Computed values

DFT (PBEsol) gives cubic PdAgZnAl (space group P-43m) a mean density of states in a window of roughly ±0.4 eV centred on E_F of 0.283 states/eV per atom, a G_Hill of 42.60 GPa, a polycrystalline Young's modulus (Hill) of 115.8 GPa, a largest normal-mode wavenumber at the simulation cell's Brillouin-zone center of 275.3 cm⁻¹, a total energy with respect to the F-43m-ordered phase of -8.175 meV per atom and a Poisson's ratio (Voigt–Reuss–Hill average) of 0.360. DFT (r2SCAN) predicts that Fe2ZnAl (space group I4/mmm) (spins ferromagnetic) has a mean density of states in a window of roughly ±0.4 eV centred on E_F of 0.501 states/eV per atom, a spin polarisation in the vicinity of the Fermi level of -34.45 % and a maximum site-projected spin moment of 2.705 μ_B. vdW-DF-cx predicts that orthorhombic Nb3HfO8 (space group Pmmm) (+1% uniaxial strain along [100]) has a mean density of states in a window of roughly ±0.4 eV centred on E_F of 0.487 states/eV per atom. optPBE-vdW gives monoclinic La3YSc2O6 (space group C2/m) (+1% uniaxial strain along [001]) a mean density of states in a window of roughly ±0.4 eV centred on E_F of 0.361 states/eV per atom. DFT (r2SCAN) gives rhombohedral TaWMoN3 (space group R3) (+0.75% uniaxial strain along [0001]) a mean density of states in a window of roughly ±0.4 eV centred on E_F of 0.414 states/eV per atom, an energy difference ΔE with respect to the unstrained lattice of 1.167 meV per atom and a uniaxial tensile stress (negative in compression) of 5.027 GPa. DFT (r2SCAN) gives orthorhombic In7Pb5 (space group Pmm2) a mean density of states in a window of roughly ±0.4 eV centred on E_F of 0.444 states/eV per atom. mBEEF predicts that Sc6Zn6SnPb2 (space group C2/m) has a mean density of states in a window of roughly ±0.4 eV centred on E_F of 0.696 states/eV per atom. DFT (PBEsol) predicts that orthorhombic CoAu3In3Sn (space group Pmm2) (spins alternating (001) planes) has a mean density of states in a window of roughly ±0.4 eV centred on E_F of 0.557 states/eV per atom, a maximum site-projected spin moment of 0.782 μ_B and a relative energy (reference: run with ferromagnetic initial moments) of 8.12 meV per Co atom. mBEEF gives tetragonal NpNi2Si2 (space group I4/mmm) (+0.75% biaxial strain in the (110) plane) a mean density of states in a window of roughly ±0.4 eV centred on E_F of 0.963 states/eV per atom, a spin polarisation in the vicinity of the Fermi level of -2.12 % and a maximum site-projected spin moment of 3.402 μ_B. hybrid DFT (HSE06) predicts that tetragonal Sr2PtAuGa12 (space group I4/mmm) (+2% biaxial strain in the (100) plane) has a mean density of states in a window of roughly ±0.4 eV centred on E_F of 0.247 states/eV per atom, an energy difference ΔE with respect to the unstrained lattice of 5.805 meV per atom and a mean in-plane normal stress in the tension-positive convention of 2.250 GPa. optB86b-vdW predicts that Ni5S5O3 (space group Cm) has a mean density of states in a window of roughly ±0.4 eV centred on E_F of 0.632 states/eV per atom. DFT (PBEsol) predicts that delta3-molybdenum mononitride has a mean density of states in a window of roughly ±0.4 eV centred on E_F of 0.406 states/eV per atom, a G_Hill of 235.4 GPa, a polycrystalline Young's modulus (Hill) of 581.5 GPa, a stiffness matrix element C11 of 585.1 GPa, a stiffness matrix element C12 of 205.3 GPa and a stiffness matrix element C13 of 241.2 GPa. In the lab, it shows a shear modulus of 190 GPa (ultrasonic sound velocities). DFT (PBEsol) gives monoclinic CrCu5 (space group C2/m) a mean density of states in a window of roughly ±0.4 eV centred on E_F of 0.494 states/eV per atom and a maximum site-projected spin moment of 2.862 μ_B. vdW-DF-cx predicts that monoclinic FeGaO4 (space group P21/c) (on the lattice of RuGaO4) has a mean density of states in a window of roughly ±0.4 eV centred on E_F of 0.389 states/eV per atom, a spin polarisation in the vicinity of the Fermi level of -17.76 % and a maximum site-projected spin moment of 2.164 μ_B. hybrid DFT (HSE06) predicts that monoclinic Ba3Sr2CaPd3Ag3 (space group C2) has a mean density of states in a window of roughly ±0.4 eV centred on E_F of 0.432 states/eV per atom. TASK predicts that trigonal HfMo2Si3C6 (space group P3m1) (remark: doubtful: the average over energy may be far from the value at the Fermi level itself, and can even change the other way) has a mean density of states in a window of roughly ±0.4 eV centred on E_F of 0.352 states/eV per atom. DFT (PBEsol) gives tetragonal SnSeS (space group P4/mbm) a mean density of states in a window of roughly ±0.4 eV centred on E_F of 0.141 states/eV per atom. DFT (r2SCAN) gives tetragonal TiCr2Pd9 (space group P4/mmm) a mean density of states in a window of roughly ±0.4 eV centred on E_F of 0.930 states/eV per atom, a spin polarisation in the vicinity of the Fermi level of 37.09 %, a G_Hill of 68.13 GPa, a polycrystalline Young's modulus (Hill) of 180.5 GPa, a stiffness matrix element C11 of 225.6 GPa and a stiffness matrix element C12 of 148.4 GPa. LAK predicts that orthorhombic SiCoGe (space group Pnma) has a mean density of states in a window of roughly ±0.4 eV centred on E_F of 0.564 states/eV per atom. DFT (PBEsol) predicts that monoclinic TaNbV2GeSi (space group Pm) has a mean density of states in a window of roughly ±0.4 eV centred on E_F of 0.559 states/eV per atom. DFT (r2SCAN) gives trigonal Sc9Al3O2 (space group P-3m1) (-2.4% uniaxial strain along [11-20]) (remark: doubtful: the average over energy may be far from the value at the Fermi level itself, and can even change the other way) a mean density of states in a window of roughly ±0.4 eV centred on E_F of 0.839 states/eV per atom. r²SCAN+rVV10 gives monoclinic NbVTi4Si2C8 (space group Pm) a mean density of states in a window of roughly ±0.4 eV centred on E_F of 0.323 states/eV per atom. DFT (PBEsol) gives tetragonal Sr3Ru2O7 (bilayer strontium ruthenate) (space group I4/mmm) (+2% biaxial strain in the (110) plane, other dimensions held) a mean density of states in a window of roughly ±0.4 eV centred on E_F of 0.463 states/eV per atom, a spin polarisation in the vicinity of the Fermi level of -17.03 %, a maximum site-projected spin moment of 1.058 μ_B, an energy difference ΔE with respect to the unstrained lattice of 10.52 meV per atom and a mean in-plane normal stress in the tension-positive convention of 6.293 GPa. DFT (r2SCAN) gives Cr2MoVN4 (space group P-6m2) (P-6m2 order with 18% unlike pairs) a mean density of states in a window of roughly ±0.4 eV centred on E_F of 0.482 states/eV per atom.